We ran PBE on MgHgZnTe<sub>3</sub> (space group P3m1) (-1.5% biaxial strain in the (0001) plane) (remark: without LO-TO splitting) and found that its highest-frequency Γ mode without LO–TO splitting is 258 cm^-1.

When HfZr<sub>2</sub>MoN<sub>4</sub> (space group C2/m) is calculated with PET-OMat-S (machine-learned potential) (remark: without LO-TO splitting), the highest-frequency Γ mode without LO–TO splitting is 583 cm^-1.

We ran MACE-MPA-0 (machine-learned potential) on GeZrO3 (space group Pnma) (remark: without LO-TO splitting) and found that its highest-frequency Γ mode without LO–TO splitting is 606 cm^-1.

We ran PBE on ordered W<sub>0.5</sub>Mo<sub>0.5</sub>Ru<sub>3</sub> (space group P-6m2) (remark: without LO-TO splitting) and found that its highest-frequency Γ mode without LO–TO splitting is 235 cm^-1.

When CeNi4Cd (space group F-43m) (-1.5% uniaxial strain along [001]) is calculated with PET-OMat-S (machine-learned potential) (remark: without LO-TO splitting), the highest-frequency Γ mode without LO–TO splitting is 291 cm^-1.

When RbVCl3 (space group P63/mmc) (+0.75% biaxial strain in the (0001) plane) is calculated with MACE-MPA-0 (machine-learned potential) (remark: without LO-TO splitting), the highest-frequency Γ mode without LO–TO splitting is 253 cm^-1.

We ran PET-OMAD-S (machine-learned potential) on Cd3S2Se (space group P-3m1) (remark: without LO-TO splitting) and found that its highest-frequency Γ mode without LO–TO splitting is 248 cm^-1.

When ordered InP<sub>0.5</sub>As<sub>0.5</sub> (space group P3m1) is calculated with PBE+D3 (remark: without LO-TO splitting), the highest-frequency Γ mode without LO–TO splitting is 298 cm^-1.

When K<sub>5</sub>TeCl<sub>3</sub> (space group P-62m) is calculated with PET-OMAD-S (machine-learned potential) (remark: without LO-TO splitting), the highest-frequency Γ mode without LO–TO splitting is 189 cm^-1.

When ordered Sn<sub>0.125</sub>Ge<sub>0.125</sub>Si<sub>0.75</sub> (space group P-42m) is calculated with PBE (remark: without LO-TO splitting), the highest-frequency Γ mode without LO–TO splitting is 455 cm^-1.

When rhombohedral Sb (space group R-3m) is calculated with PET-OMat-S (machine-learned potential) (remark: without LO-TO splitting), the highest-frequency Γ mode without LO–TO splitting is 149 cm^-1. Experiment gives it a highest zone-centre phonon of 155.8 cm⁻¹ (single crystal, 7 K, femtosecond pump-probe reflectivity).

When B2 ScRu (space group Pm-3m) (-1.5% biaxial strain in the (001) plane) is calculated with PBE (remark: without LO-TO splitting), the highest-frequency Γ mode without LO–TO splitting is 219 cm^-1.